Within DFT-r2SCAN, Al2As2Ga2PSb in Pm, no. 6 is found to have a mean bond length at the As site for 4-fold coordination of 2.467 Å and a mean bond length at the Sb site for 4-fold coordination of 2.610 Å. Sn2HfZrS6 in Pmc21 was studied in DFT-r2SCAN, where its V/N equals 24.7 Å3/atom. Ca3Zn4 in Immm, no. 71 was studied in r²SCAN+rVV10, where its V/N equals 23.9 Å3/atom. Bi2O6Pb in P-31m, no. 162 was studied in DFT-PBEsol, where its second-order elastic constant C44 equals 37.32 GPa, its Hill-averaged Poisson ratio equals 0.314, its longitudinal sound speed in the polycrystalline material equals 3.970 km/s, its S-wave velocity of the polycrystalline material equals 2.069 km/s and its θ_D^el equals 273.9 K. Within DFT-PBEsol, SnTe2 in P-3m1, no. 164 is found to have a cell length a of 4.276 Å, a c lattice constant of 5.713 Å, a ρ of 6.862 g/cm³, a mean nearest-neighbour distance of 3.030 Å and a mean bond length at the Sn site for 6-fold coordination of 3.030 Å. A neutral Se-on-S antisite (site 5 of 5) in Hf2S5Se3Ta2 in P3m1, no. 156 (36-atom cell, from the pure elements) was studied in optB88-vdW (remark: doubtful: it includes the strain energy of another functional's geometry), where its formation energy equals 0.62 eV. the (010) ClHORb2 surface in P21/m, no. 11 (8.8 Å film) was studied in DFT-r2SCAN, where its computed E_gap equals 3.87 eV. Within r²SCAN+rVV10, the (110) S4SnV surface in Imma, no. 74 (7.4 Å film) (remark: doubtful) is found to have a total magnetic moment per atom of 0.11 μB per atom. Within TM, Cu substituting for Al (6-fold site) in delta-Al3Ni2 in P-3m1 (1 in 18) (remark: doubtful: it includes the strain energy of another functional's geometry) is found to have a substitution energy of 1.57 eV. Within SOGGA, the (001) Ga2NiY surface in Cmcm, no. 63 (6.6 Å film) is found to have an E_vac − E_F of 3.98 eV. Within PET-OMat-S (machine-learned potential), Cu at the Mn position in CrMnV3 in C2/c, no. 15 (1 in 6) is found to have a substitution energy of 1.39 eV. Within r²SCAN+D3(BJ), a 2D slab of O3Sn2 in C2/m, no. 12 (2 layers) is found to have a CBM depth below vacuum of 3.43 eV. Al6Ni3Pt in P3m1, no. 156 was studied in DFT-r2SCAN, where its cell length a equals 4.064 Å, its c lattice constant equals 9.907 Å, its ρ equals 6.247 g/cm³, its mean nearest-neighbour distance equals 2.429 Å and its smallest interatomic separation equals 2.387 Å. When Ge2Ti (Fddd) is measured, the volume is 15.97 Å³/atom (diffraction). Within PET-MAD-S 1.6 (machine-learned potential), C54 Ge2Ti is found to have a V/N of 15.9 Å3/atom. Within PET-OMat-S (machine-learned potential), Au at the Ni position in FeMnNiPt in Imm2, no. 44 (1 in 8) is found to have a substitution energy of 0.42 eV. Within DFT-PBEsol, Al5As2GaP4 in Cm, no. 8 is found to have a computed largest spacing between adjacent energy levels near the Fermi level of 1.467 eV and a computed gap between the highest occupied and lowest unoccupied levels of 1.467 eV.